Relaxed structures from a DFT study of interstitial Co in Sc2O3 (Ia-3)

They can include metastable forms and reference structures, such as a clean host or a free molecule. Learned potentials proposed many of the starting structures, and made any amorphous part.

A periodic cell (CoO96Sc64, atomic moments summing to 1.1 μB), relaxed in r2SCAN:
161
Lattice="-9.8336 -9.8336 0 -9.8336 0 -9.8336 0 -9.8336 -9.8336" pbc="T T T"
O -11.201 -11.169 -18.761
O -13.806 -13.356 -18.38
O -16.033 -15.685 -18.272
Sc -12.642 -14.756 -17.213
Sc -11.929 -9.964 -17.225
Sc -14.759 -12.304 -16.859
Sc -9.712 -7.396 -16.873
O -16.042 -13.819 -16.144
O -13.467 -10.801 -16.148
O -8.516 -8.925 -16.129
O -15.684 -18.268 -16.042
O -13.81 -16.148 -16.042
O -10.766 -11.269 -16.036
O -11.228 -8.554 -15.768
O -18.259 -16.038 -15.687
O -13.36 -13.474 -15.689
Sc -14.75 -19.66 -14.753
Sc -12.288 -16.86 -14.757
Sc -14.749 -14.757 -14.753
Sc -17.219 -12.66 -14.756
Sc -9.851 -9.831 -14.76
Sc -12.302 -11.956 -14.742
Sc -14.757 -9.846 -14.748
Sc -7.364 -7.736 -14.742
O -13.354 -18.379 -13.821
O -16.143 -16.043 -13.813
O -11.236 -13.462 -13.811
O -8.466 -11.107 -13.813
O -13.375 -8.555 -13.812
O -10.767 -16.145 -13.473
O -15.697 -13.365 -13.462
O -13.819 -11.238 -13.461
O -8.904 -8.44 -13.472
O -10.803 -6.328 -13.488
O -13.46 -15.692 -13.36
O -18.391 -13.846 -13.378
O -8.57 -13.804 -13.353
O -11.135 -10.765 -13.366
O -6.21 -8.898 -13.358
Sc -14.752 -17.211 -12.656
Sc -9.846 -12.285 -12.64
Sc -16.857 -14.76 -12.292
Sc -11.941 -14.745 -12.303
Sc -2.813 -9.851 -12.311
Sc -12.653 -9.835 -12.293
Sc -7.733 -9.831 -12.29
Sc -11.944 -4.927 -12.305
Sc -9.812 -17.208 -11.963
Sc -9.845 -7.375 -11.957
Sc -14.748 -12.307 -11.939
Sc -4.927 -12.272 -11.92
O -11.1 -18.742 -11.279
O -8.554 -15.686 -11.22
O -13.458 -13.824 -11.221
O -16.035 -10.784 -11.233
O -6.207 -10.75 -11.209
O -11.127 -8.898 -11.234
O -3.99 -8.456 -11.153
O -8.542 -5.867 -11.235
O -10.775 -13.357 -11.117
O -18.713 -11.253 -11.138
O -8.897 -11.226 -11.124
O -13.821 -8.439 -11.126
O -5.843 -6.32 -11.122
O -10.768 -3.537 -11.139
O -11.223 -16.037 -10.805
O -16.131 -13.481 -10.766
O -13.359 -11.124 -10.776
O -3.517 -11.119 -10.765
O -8.443 -8.544 -10.776
O -11.229 -6.21 -10.783
O -6.308 -13.451 -10.746
Sc -2.437 -7.745 -9.96
Sc -19.651 -9.857 -9.86
Sc -12.288 -2.832 -9.853
Sc -7.366 -16.858 -9.845
Sc -9.852 -14.753 -9.822
Sc -4.915 -14.747 -9.832
Sc -12.295 -12.639 -9.834
Sc -17.2 -11.955 -9.838
Sc -7.379 -11.931 -9.827
Sc -14.751 -9.834 -9.84
Sc -9.837 -9.828 -9.836
Sc -4.909 -9.821 -9.818
Sc -12.295 -7.727 -9.841
Sc -7.365 -7.031 -9.829
Sc -9.831 -4.932 -9.844
Sc -4.907 -4.94 -9.823
O -8.451 -13.461 -8.9
O -11.232 -11.115 -8.9
O -16.144 -8.543 -8.899
O -6.3 -8.543 -8.878
O -13.354 -6.206 -8.901
O -8.436 -3.642 -8.903
O -3.478 -6.236 -8.828
O -8.868 -16.138 -8.555
O -15.687 -11.223 -8.551
O -0.885 -8.485 -8.588
O -13.831 -13.347 -8.547
O -5.852 -11.225 -8.541
O -3.567 -8.885 -8.459
O -10.775 -8.434 -8.55
O -8.889 -6.316 -8.549
O -11.118 -3.999 -8.452
O -8.536 -0.95 -8.451
O -11.14 -13.798 -8.429
O -8.548 -10.769 -8.439
O -13.465 -8.896 -8.448
O -6.203 -5.841 -8.445
Sc -9.84 -12.289 -7.73
Sc -14.748 -7.374 -7.73
Sc -9.817 -2.484 -7.743
Sc -4.92 -7.36 -7.645
Co -2.317 -7.452 -7.501
Sc -7.72 -14.739 -7.384
Sc -16.849 -9.84 -7.385
Sc -11.943 -9.827 -7.38
Sc -7.026 -9.835 -7.371
Sc -7.713 -4.917 -7.372
Sc -2.862 -4.846 -7.34
Sc -9.829 -7.374 -7.028
Sc -4.934 -2.439 -7.018
O -1.344 -5.925 -6.362
O -13.466 -10.749 -6.311
O -8.546 -8.893 -6.311
O -11.121 -5.855 -6.316
O -6.231 -3.934 -6.293
O -8.911 -13.37 -6.212
O -10.773 -11.223 -6.212
O -5.864 -8.458 -6.181
O -8.905 -3.531 -6.211
O -4.185 -6.133 -6.143
O -6.316 -11.135 -5.854
O -11.223 -8.544 -5.858
O -8.438 -6.203 -5.857
O -6.315 -1.272 -5.852
O -3.547 -3.567 -5.828
Sc -12.29 -11.92 -4.917
Sc -9.831 -9.837 -4.924
Sc -7.374 -7.715 -4.909
Sc -2.571 -7.022 -4.942
Sc -9.835 -4.916 -4.922
Sc -0.03 -4.944 -4.935
Sc -7.405 -2.785 -4.916
Sc -4.952 -4.838 -4.849
O -8.442 -11.136 -3.99
O -1.401 -3.638 -4
O -6.348 -6.18 -3.94
O -8.892 -8.447 -3.64
O -5.922 -3.456 -3.587
O -3.985 -1.392 -3.624
O -11.116 -10.782 -3.526
O -6.21 -8.897 -3.52
O -3.659 -5.848 -3.494
Sc -9.832 -12.313 -2.826
Sc -4.938 -7.368 -2.804
Sc -7.723 -9.849 -2.469
Sc -7.051 -4.891 -2.435
O -3.634 -3.976 -1.403
O -5.857 -6.3 -1.281
O -8.423 -8.553 -0.957

A periodic cell (CoO96Sc64, charge +2, atomic moments summing to 2.9 μB), relaxed in r2SCAN:
161
Lattice="-9.8336 -9.8336 0 -9.8336 0 -9.8336 0 -9.8336 -9.8336" pbc="T T T"
O -11.308 -11.135 -18.639
O -13.723 -13.276 -18.366
O -16.033 -15.667 -18.278
Sc -12.64 -14.914 -17.22
Co -12.293 -12.291 -17.209
Sc -11.944 -9.669 -17.197
Sc -14.915 -12.303 -16.859
Sc -9.811 -7.356 -16.846
O -13.45 -10.861 -16.223
O -16.046 -13.836 -16.124
O -10.862 -11.306 -16.051
O -8.552 -8.916 -16.138
O -15.697 -18.271 -16.043
O -13.81 -16.168 -16.036
O -13.277 -13.449 -15.778
O -18.271 -16.044 -15.683
O -11.208 -8.538 -15.663
Sc -12.279 -16.878 -14.729
Sc -14.748 -14.772 -14.735
Sc -17.228 -12.654 -14.726
Sc -9.819 -9.836 -14.728
Sc -7.374 -7.732 -14.75
Sc -12.304 -11.943 -14.586
O -13.362 -18.378 -13.812
O -16.133 -16.035 -13.824
O -11.234 -13.467 -13.788
O -8.444 -11.126 -13.812
O -13.362 -8.552 -13.833
O -10.766 -16.143 -13.461
O -15.667 -13.362 -13.468
O -13.838 -11.209 -13.455
O -8.909 -8.452 -13.466
O -10.768 -6.312 -13.455
O -13.458 -15.687 -13.36
O -18.373 -13.817 -13.353
O -8.546 -13.819 -13.355
O -6.212 -8.89 -13.359
O -11.119 -10.773 -13.332
Sc -14.756 -17.212 -12.642
Sc -9.814 -12.305 -12.622
Sc -11.942 -14.76 -12.272
Sc -16.851 -14.75 -12.29
Sc -12.654 -9.81 -12.273
Sc -7.726 -9.829 -12.288
Sc -2.809 -9.824 -12.311
Sc -11.93 -4.94 -12.309
Sc -4.938 -12.279 -11.96
Sc -9.828 -17.206 -11.941
Sc -14.757 -12.293 -11.927
Sc -9.834 -7.377 -11.935
O -11.125 -18.73 -11.223
O -8.539 -15.694 -11.223
O -13.461 -13.807 -11.229
O -16.044 -10.767 -11.229
O -6.205 -10.766 -11.226
O -11.128 -8.886 -11.228
O -8.548 -5.843 -11.215
O -10.767 -13.36 -11.112
O -18.751 -11.222 -11.114
O -8.896 -11.222 -11.122
O -13.816 -8.438 -11.127
O -3.984 -8.441 -11.121
O -5.859 -6.307 -11.127
O -10.746 -3.541 -11.127
O -11.222 -16.039 -10.771
O -16.145 -13.456 -10.779
O -6.308 -13.458 -10.769
O -13.359 -11.117 -10.775
O -3.517 -11.116 -10.795
O -8.443 -8.54 -10.776
O -11.221 -6.198 -10.75
Sc -12.281 -2.807 -9.997
Sc -17.191 -11.93 -9.855
Sc -2.471 -7.705 -9.854
Sc -9.836 -19.645 -9.848
Sc -7.377 -16.852 -9.833
Sc -14.747 -14.744 -9.834
Sc -9.833 -14.746 -9.827
Sc -12.29 -12.638 -9.828
Sc -7.395 -11.942 -9.842
Sc -14.75 -9.835 -9.831
Sc -9.84 -9.832 -9.829
Sc -4.925 -9.826 -9.84
Sc -12.29 -7.738 -9.84
Sc -7.372 -7.025 -9.839
Sc -9.811 -4.932 -9.831
O -8.438 -13.461 -8.889
O -11.231 -11.118 -8.893
O -16.147 -8.539 -8.898
O -6.311 -8.546 -8.9
O -13.376 -6.212 -8.92
O -3.528 -6.197 -8.9
O -8.416 -3.632 -8.893
O -5.88 -11.233 -8.55
O -8.888 -16.146 -8.539
O -13.813 -13.353 -8.548
O -15.694 -11.223 -8.549
O -10.778 -8.436 -8.544
O -0.94 -8.415 -8.547
O -8.897 -6.308 -8.542
O -8.54 -0.914 -8.457
O -11.12 -13.81 -8.437
O -8.554 -10.767 -8.443
O -13.468 -8.891 -8.442
O -3.635 -8.872 -8.432
O -6.207 -5.854 -8.444
O -11.135 -3.889 -8.36
Sc -9.839 -12.289 -7.72
Sc -14.774 -7.393 -7.736
Sc -4.927 -7.356 -7.725
Sc -9.67 -2.447 -7.723
Sc -7.74 -14.757 -7.377
Sc -16.846 -9.827 -7.372
Sc -11.947 -9.837 -7.372
Sc -7.046 -9.813 -7.387
Sc -7.706 -4.938 -7.362
Sc -2.806 -4.912 -7.377
Sc -9.824 -7.394 -7.024
Sc -4.913 -2.46 -7.028
O -13.465 -10.772 -6.312
O -8.545 -8.896 -6.304
O -11.116 -5.878 -6.316
O -1.284 -5.857 -6.307
O -6.198 -3.983 -6.305
O -8.893 -13.359 -6.2
O -10.773 -11.229 -6.2
O -5.853 -8.443 -6.207
O -3.974 -6.313 -6.205
O -8.873 -3.517 -6.199
O -6.335 -11.119 -5.855
O -3.521 -3.631 -5.856
O -6.314 -1.289 -5.858
O -11.223 -8.552 -5.85
O -8.44 -6.205 -5.848
Sc -12.295 -11.945 -4.921
Sc -9.838 -9.839 -4.915
Sc -4.939 -9.819 -4.918
Sc -7.379 -7.726 -4.91
Sc -2.461 -7.011 -4.91
Sc -9.826 -4.924 -4.908
Sc -4.911 -4.917 -4.92
Sc -0.002 -4.915 -4.917
Sc -7.357 -2.809 -4.906
Sc -4.918 -0.004 -4.922
O -8.439 -11.128 -3.969
O -6.308 -6.211 -3.972
O -1.392 -3.633 -3.974
O -8.891 -8.444 -3.622
O -5.855 -3.528 -3.626
O -3.985 -1.389 -3.636
O -11.123 -10.777 -3.519
O -6.202 -8.908 -3.534
O -3.623 -5.864 -3.521
Sc -9.828 -12.29 -2.821
Sc -4.916 -7.374 -2.814
Sc -7.732 -9.835 -2.459
Sc -7.025 -4.922 -2.46
O -3.632 -3.977 -1.418
O -5.841 -6.299 -1.283
O -8.451 -8.549 -0.925
Sc -4.932 -4.914 -0.021

A periodic cell (CoO96Sc64, charge +4, atomic moments summing to 1 μB), relaxed in r2SCAN:
161
Lattice="-9.8336 -9.8336 0 -9.8336 0 -9.8336 0 -9.8336 -9.8336" pbc="T T T"
O -11.465 -11.18 -18.515
O -16.025 -15.653 -18.288
O -13.606 -13.144 -18.324
Sc -12.607 -14.971 -17.226
Co -12.292 -12.291 -17.209
Sc -11.976 -9.612 -17.191
Sc -14.967 -12.3 -16.896
Sc -9.806 -7.357 -16.843
O -13.406 -10.979 -16.364
O -16.015 -13.85 -16.129
O -10.978 -11.438 -16.093
O -8.558 -8.931 -16.128
O -15.696 -18.262 -16.047
O -13.803 -16.143 -16.035
O -13.119 -13.403 -15.902
O -18.268 -16.052 -15.684
O -11.208 -8.559 -15.646
Sc -7.369 -7.739 -14.755
Sc -12.274 -16.888 -14.726
Sc -14.791 -14.821 -14.71
Sc -17.224 -12.655 -14.723
Sc -9.793 -9.795 -14.682
Sc -12.298 -11.97 -14.532
O -13.361 -18.374 -13.813
O -16.135 -16.04 -13.826
O -11.245 -13.481 -13.775
O -8.447 -11.122 -13.814
O -13.371 -8.559 -13.848
O -10.768 -16.143 -13.468
O -15.651 -13.372 -13.475
O -13.851 -11.212 -13.481
O -8.909 -8.449 -13.462
O -13.461 -15.686 -13.366
O -18.364 -13.816 -13.352
O -8.551 -13.816 -13.356
O -11.114 -10.777 -13.353
O -6.21 -8.886 -13.359
O -10.766 -6.313 -13.447
Sc -14.752 -17.221 -12.631
Sc -9.807 -12.309 -12.611
Sc -11.949 -14.766 -12.258
Sc -16.844 -14.745 -12.286
Sc -12.655 -9.806 -12.275
Sc -7.713 -9.831 -12.28
Sc -2.799 -9.818 -12.326
Sc -11.926 -4.944 -12.308
Sc -9.83 -17.197 -11.953
Sc -4.942 -12.274 -11.971
Sc -14.759 -12.294 -11.925
Sc -9.838 -7.381 -11.929
O -11.12 -18.731 -11.217
O -8.539 -15.698 -11.223
O -13.466 -13.805 -11.232
O -16.052 -10.768 -11.23
O -6.198 -10.768 -11.226
O -11.13 -8.886 -11.238
O -8.543 -5.841 -11.218
O -10.769 -13.363 -11.111
O -18.765 -11.212 -11.107
O -8.894 -11.222 -11.126
O -13.815 -8.438 -11.135
O -3.979 -8.441 -11.116
O -5.862 -6.308 -11.127
O -10.732 -3.539 -11.102
O -11.22 -16.043 -10.771
O -16.154 -13.453 -10.779
O -6.302 -13.462 -10.768
O -13.361 -11.114 -10.79
O -3.505 -11.103 -10.808
O -8.441 -8.54 -10.781
O -11.211 -6.192 -10.735
Sc -12.285 -2.78 -10.052
Sc -17.193 -11.929 -9.859
Sc -2.475 -7.695 -9.858
Sc -9.762 -4.957 -9.873
Sc -7.38 -16.845 -9.828
Sc -14.743 -14.743 -9.83
Sc -9.835 -14.743 -9.825
Sc -12.29 -12.635 -9.823
Sc -7.409 -11.95 -9.849
Sc -14.751 -9.834 -9.833
Sc -9.84 -9.836 -9.827
Sc -4.928 -9.821 -9.845
Sc -12.289 -7.743 -9.843
Sc -7.362 -7.036 -9.837
O -8.434 -13.466 -8.886
O -11.231 -11.117 -8.896
O -6.31 -8.551 -8.898
O -16.148 -8.532 -8.898
O -13.374 -6.19 -8.937
O -3.529 -6.195 -8.898
O -8.439 -3.633 -8.886
O -15.709 -11.223 -8.552
O -5.892 -11.242 -8.566
O -8.887 -16.155 -8.536
O -13.814 -13.352 -8.55
O -10.78 -8.435 -8.549
O -0.945 -8.441 -8.548
O -8.898 -6.303 -8.546
O -8.568 -0.901 -8.454
O -11.117 -13.812 -8.435
O -8.555 -10.77 -8.447
O -13.471 -8.879 -8.444
O -3.648 -8.858 -8.422
O -6.209 -5.854 -8.445
O -11.178 -3.769 -8.219
Sc -9.842 -12.29 -7.717
Sc -14.777 -7.393 -7.74
Sc -4.933 -7.341 -7.717
Sc -9.616 -2.45 -7.686
Sc -7.74 -14.76 -7.377
Sc -16.843 -9.824 -7.372
Sc -11.949 -9.842 -7.373
Sc -7.055 -9.808 -7.392
Sc -7.695 -4.943 -7.357
Sc -2.801 -4.907 -7.376
Sc -9.817 -7.409 -7.033
Sc -4.908 -2.46 -7.032
O -13.466 -10.771 -6.314
O -8.54 -8.896 -6.304
O -11.101 -5.891 -6.33
O -1.279 -5.87 -6.305
O -6.195 -3.98 -6.302
O -8.874 -13.361 -6.197
O -10.77 -11.232 -6.199
O -5.851 -8.448 -6.204
O -3.969 -6.315 -6.201
O -8.858 -3.507 -6.183
O -6.311 -11.117 -5.863
O -11.219 -8.555 -5.853
O -8.439 -6.2 -5.852
O -3.518 -3.633 -5.853
O -6.315 -1.284 -5.862
Sc -12.293 -11.949 -4.926
Sc -14.747 -9.84 -4.924
Sc -9.84 -9.841 -4.919
Sc -4.986 -9.794 -4.876
Sc -7.386 -7.715 -4.913
Sc -2.46 -7.007 -4.906
Sc -9.821 -4.93 -4.904
Sc -4.908 -4.914 -4.923
Sc 0.002 -4.916 -4.916
Sc -7.34 -2.801 -4.899
O -8.428 -11.131 -3.969
O -6.307 -6.211 -3.969
O -1.388 -3.636 -3.959
O -8.886 -8.443 -3.623
O -5.854 -3.529 -3.623
O -3.981 -1.387 -3.639
O -11.116 -10.78 -3.517
O -6.206 -8.91 -3.531
O -3.619 -5.864 -3.512
Sc -9.823 -12.29 -2.824
Sc -4.91 -7.37 -2.821
Sc -7.737 -9.84 -2.464
Sc -7.035 -4.92 -2.469
O -3.634 -3.973 -1.397
O -5.839 -6.302 -1.288
O -8.447 -8.545 -0.923
Sc -4.956 -4.956 -0.068
Sc -9.791 -9.762 -0.039

A periodic cell (CoO48Sc32, atomic moments summing to 1 μB), relaxed in r2SCAN with forces of up to 0.15 eV/Å left:
81
Lattice="0 0 -9.8336 0 9.8336 0 9.8336 0 0" pbc="T T T"
Sc 7.412 2.095 -9.812
Sc 4.962 4.906 -9.824
Sc 7.412 7.028 -9.816
Sc 4.965 9.824 -9.82
O 3.569 1.273 -8.889
O 6.344 3.611 -8.886
O 1.481 6.219 -8.942
O 8.479 8.553 -8.898
O 1.018 3.463 -8.567
O 8.928 1.366 -8.539
O 5.88 6.302 -8.53
O 4.031 8.433 -8.53
O 1.353 8.937 -8.457
O 6.245 0.922 -8.423
O 3.692 3.952 -8.448
O 8.562 5.863 -8.435
Sc 4.954 2.437 -7.714
Sc 0.066 7.436 -7.745
Sc 2.209 4.925 -7.404
Sc 2.865 9.823 -7.362
Sc 7.756 9.811 -7.352
Sc 6.984 4.897 -7.342
Sc 0.049 2.373 -7.032
Co 9.58 5.117 -6.957
Sc 4.957 7.367 -7.004
O 8.45 3.752 -6.368
O 1.341 0.908 -6.285
O 3.69 5.849 -6.289
O 6.248 8.869 -6.293
O 4.014 1.379 -6.193
O 5.822 3.511 -6.174
O 1.041 6.341 -6.204
O 8.945 8.432 -6.197
O 8.469 1.218 -5.819
O 1.374 3.644 -5.849
O 6.336 6.186 -5.819
O 3.567 8.534 -5.84
Sc 2.486 2.114 -4.913
Sc 7.378 2.753 -4.904
Sc 4.945 4.907 -4.883
Sc 2.506 7.023 -4.899
Sc 7.441 7.685 -4.913
Sc 0.04 9.811 -4.894
Sc 4.954 9.812 -4.902
Sc 0.067 4.891 -4.678
O 6.33 1.259 -3.958
O 3.537 3.627 -3.958
O 1.439 8.541 -3.955
O 8.467 6.186 -3.886
O 0.978 1.396 -3.621
O 8.881 3.47 -3.588
O 4.022 6.309 -3.608
O 5.909 8.421 -3.622
O 3.66 0.935 -3.525
O 6.229 3.953 -3.495
O 8.585 8.882 -3.505
O 1.352 5.9 -3.443
Sc 4.946 2.441 -2.795
Sc 0.03 7.393 -2.757
Sc 2.154 9.832 -2.46
Sc 2.869 4.92 -2.424
Sc 7.738 4.891 -2.401
Sc 7.063 9.817 -2.448
Sc 0.035 2.434 -2.088
Sc 4.967 7.373 -2.1
O 8.58 0.93 -1.387
O 1.332 3.963 -1.408
O 6.245 5.849 -1.372
O 3.682 8.899 -1.397
O 5.895 1.384 -1.276
O 4.029 3.52 -1.284
O 0.984 8.446 -1.275
O 8.935 6.302 -1.246
O 1.437 1.277 -0.94
O 8.493 3.615 -0.899
O 3.587 6.207 -0.926
O 6.357 8.536 -0.927
Sc 0.041 0.001 -0.002
Sc 2.513 2.781 -0.005
Sc 0.083 4.903 -0.002
Sc 2.518 7.739 -0.001

A periodic cell (CoO48Sc32, charge +2, atomic moments summing to 2.9 μB), relaxed in r2SCAN:
81
Lattice="0 0 -9.8336 0 9.8336 0 9.8336 0 0" pbc="T T T"
Sc 0.038 0.017 -9.823
Sc 4.728 4.956 -9.791
Sc 7.372 7.261 -9.831
O 3.509 1.274 -8.888
O 6.318 3.598 -8.886
O 1.425 6.213 -8.884
O 8.47 8.579 -8.858
O 0.942 3.532 -8.57
O 5.913 6.293 -8.558
O 3.987 8.429 -8.559
O 8.898 1.389 -8.543
O 8.524 5.771 -8.51
O 6.196 0.914 -8.448
O 3.616 3.943 -8.41
O 1.289 8.874 -8.425
Sc 4.901 2.42 -7.7
Sc 0.014 7.378 -7.715
Sc 2.801 9.821 -7.361
Sc 7.727 0.015 -7.337
Sc 2.11 4.902 -7.347
Sc 7.008 4.93 -7.216
Sc 0.003 2.459 -7.035
Sc 4.911 7.387 -7.03
O 1.286 0.938 -6.316
O 8.548 3.981 -6.296
O 3.63 5.856 -6.322
O 6.202 8.894 -6.31
O 3.975 1.383 -6.204
O 5.846 3.516 -6.202
O 0.938 6.304 -6.214
O 8.896 8.434 -6.212
O 8.448 1.29 -5.853
O 1.398 3.621 -5.862
O 3.523 8.536 -5.861
O 6.289 6.214 -5.818
Sc 2.454 2.097 -4.917
Sc 7.371 2.781 -4.922
Sc 0.032 4.909 -4.928
Sc 4.879 4.908 -4.913
Sc 2.454 7.028 -4.92
Sc 7.372 7.747 -4.921
Sc 0.008 9.823 -4.926
Sc 4.902 9.825 -4.911
O 6.296 1.289 -3.986
O 3.514 3.622 -3.978
O 8.455 6.215 -4.024
O 1.386 8.533 -3.978
O 0.933 1.382 -3.634
O 8.894 3.517 -3.639
O 3.975 6.304 -3.627
O 5.847 8.434 -3.628
O 3.623 0.938 -3.52
O 6.198 3.983 -3.541
O 1.281 5.857 -3.519
O 8.538 8.893 -3.53
Sc 4.908 2.457 -2.805
Sc 9.829 7.384 -2.81
Sc 7.739 4.932 -2.624
Sc 7.016 0.015 -2.5
Sc 2.798 4.904 -2.494
Sc 2.107 9.819 -2.479
Sc 0.009 2.423 -2.139
Sc 4.897 7.378 -2.124
O 8.549 0.914 -1.393
O 1.295 3.945 -1.431
O 3.621 8.875 -1.414
O 5.845 1.39 -1.296
O 3.967 3.534 -1.27
O 6.219 5.771 -1.327
O 8.827 6.291 -1.274
O 0.919 8.428 -1.281
O 1.4 1.271 -0.953
O 8.429 3.593 -0.956
O 3.485 6.213 -0.955
O 6.273 8.577 -0.978
Sc 4.871 0.017 -0.017
Sc 7.373 1.975 -0.004
Sc 2.452 2.766 -0.004
Co 7.375 4.846 -0.007
Sc 0.183 4.954 -0.046
Sc 2.455 7.752 -0.004

A periodic cell (CoO48Sc32, charge +1, atomic moments summing to 2 μB), relaxed in r2SCAN with forces of up to 0.13 eV/Å left:
81
Lattice="0 0 -9.8336 0 9.8336 0 9.8336 0 0" pbc="T T T"
Sc 0 4.874 -9.829
O 3.511 1.249 -8.91
O 6.285 3.578 -8.924
O 1.412 6.16 -8.902
O 8.404 8.496 -8.85
O 8.884 1.374 -8.558
O 3.955 8.394 -8.563
O 0.935 3.481 -8.548
O 3.623 3.946 -8.452
O 5.895 6.293 -8.548
O 1.287 8.871 -8.466
O 6.19 0.909 -8.449
O 8.531 5.863 -8.416
Sc 4.888 2.411 -7.744
Sc 0.11 7.336 -7.728
Sc 7.712 0.071 -7.375
Sc 7.022 4.755 -7.393
Sc 2.104 4.857 -7.377
Co 7.372 7.328 -7.376
Sc 2.798 9.805 -7.391
Sc 0.014 2.415 -7.025
Sc 4.793 7.327 -7.035
O 1.277 0.878 -6.315
O 8.545 3.915 -6.315
O 3.614 5.789 -6.302
O 6.203 8.802 -6.347
O 3.964 1.349 -6.218
O 5.846 3.456 -6.21
O 0.949 6.266 -6.202
O 8.836 8.364 -6.216
O 1.386 3.581 -5.858
O 6.331 6.165 -5.917
O 3.489 8.505 -5.864
O 8.448 1.252 -5.842
Sc 2.446 2.058 -4.92
Sc 7.37 2.759 -4.908
Sc 4.916 4.867 -4.92
Sc 9.828 4.872 -4.924
Sc 2.451 6.972 -4.902
Sc 4.901 9.79 -4.935
Sc 9.827 9.78 -4.918
Sc 7.358 7.677 -4.807
O 6.296 1.24 -3.998
O 3.525 3.581 -3.996
O 8.432 6.152 -3.967
O 1.385 8.496 -3.98
O 0.921 1.339 -3.635
O 8.892 3.48 -3.633
O 3.983 6.263 -3.64
O 5.825 8.413 -3.629
O 3.621 0.888 -3.543
O 6.201 3.93 -3.534
O 1.285 5.804 -3.529
O 8.54 8.849 -3.507
Sc 4.905 2.414 -2.821
Sc 0.009 7.326 -2.812
Sc 2.809 4.866 -2.469
Sc 7.721 4.852 -2.466
Sc 2.097 9.796 -2.467
Sc 7.007 9.81 -2.465
Sc 9.83 2.417 -2.113
Sc 4.89 7.339 -2.121
O 8.531 0.901 -1.399
O 1.279 3.944 -1.391
O 6.192 5.815 -1.424
O 3.617 8.86 -1.403
O 5.84 1.35 -1.3
O 3.977 3.486 -1.298
O 8.908 6.25 -1.303
O 0.918 8.403 -1.294
O 3.516 6.165 -0.952
O 6.301 8.509 -0.961
O 1.373 1.245 -0.939
O 8.439 3.589 -0.934
Sc 7.374 6.985 -0.12
Sc 7.357 2.072 -0.025
Sc 2.451 2.771 -0.015
Sc 4.904 4.878 -0.017
Sc 2.454 7.691 -0.032
Sc 4.904 9.793 -0.009
Sc 9.816 9.797 -0.01

A periodic cell (CoO48Sc32, charge +4, net moment 1 μB), relaxed in HSE06:
81
Lattice="0 0 -9.8336 0 9.8336 0 9.8336 0 0" pbc="T T T"
O 3.533 1.293 -8.903
O 6.297 3.658 -8.934
O 1.401 6.189 -8.889
O 8.19 8.469 -8.681
O 8.893 1.381 -8.56
O 3.923 8.432 -8.574
O 0.957 3.523 -8.544
O 3.645 3.998 -8.474
O 6.082 6.551 -8.486
O 1.26 8.919 -8.47
O 6.193 0.995 -8.446
O 8.488 6.07 -8.196
Sc 4.885 2.464 -7.738
Sc 0.229 7.366 -7.688
Sc 2.801 0.03 -7.394
Sc 7.692 0.211 -7.382
Sc 7.076 4.694 -7.382
Sc 2.135 4.875 -7.37
Co 7.385 7.369 -7.382
Sc 4.706 7.372 -7.076
Sc 0.051 2.441 -7.026
O 6.281 8.669 -6.567
O 1.291 0.906 -6.29
O 8.575 3.91 -6.318
O 3.676 5.819 -6.295
O 8.687 8.188 -6.278
O 3.979 1.381 -6.22
O 5.876 3.523 -6.204
O 1.013 6.306 -6.19
O 6.578 6.269 -6.083
O 1.403 3.612 -5.861
O 3.534 8.548 -5.875
O 8.472 1.247 -5.83
Sc 4.852 0.031 -4.878
Sc 2.463 2.102 -4.926
Sc 7.395 2.787 -4.89
Sc 4.877 4.833 -4.886
Sc 0.022 4.899 -4.911
Sc 2.482 7.013 -4.88
Sc 0.046 0.04 -4.849
Sc 7.388 7.679 -4.704
O 6.293 1.276 -4.011
O 3.549 3.614 -3.987
O 1.399 8.532 -3.977
O 8.45 6.179 -3.92
O 5.834 8.458 -3.671
O 0.945 1.372 -3.628
O 8.905 3.517 -3.626
O 4.014 6.275 -3.641
O 3.631 0.93 -3.547
O 6.221 3.964 -3.536
O 1.309 5.848 -3.53
O 8.564 8.878 -3.531
Sc 4.928 2.446 -2.814
Sc 0.046 7.358 -2.798
Sc 7.029 0.037 -2.476
Sc 2.817 4.911 -2.469
Sc 7.74 4.868 -2.454
Sc 2.119 9.827 -2.462
Sc 0.007 2.457 -2.116
Sc 4.89 7.381 -2.132
O 8.548 0.941 -1.394
O 1.305 3.975 -1.384
O 6.205 5.86 -1.399
O 3.627 8.89 -1.4
O 5.863 1.388 -1.304
O 3.991 3.532 -1.302
O 8.935 6.28 -1.259
O 0.922 8.463 -1.288
O 3.537 6.206 -0.953
O 6.32 8.559 -1.01
O 1.387 1.291 -0.943
O 8.476 3.629 -0.919
Sc 7.381 7.06 -0.227
Sc 0.084 4.873 -0.052
Sc 4.889 4.865 -0.081
Sc 2.455 7.724 -0.05
Sc 4.914 0.005 -0.019
Sc 0.059 0.072 -0.045
Sc 7.374 2.117 -0.04
Sc 2.473 2.802 -0.004
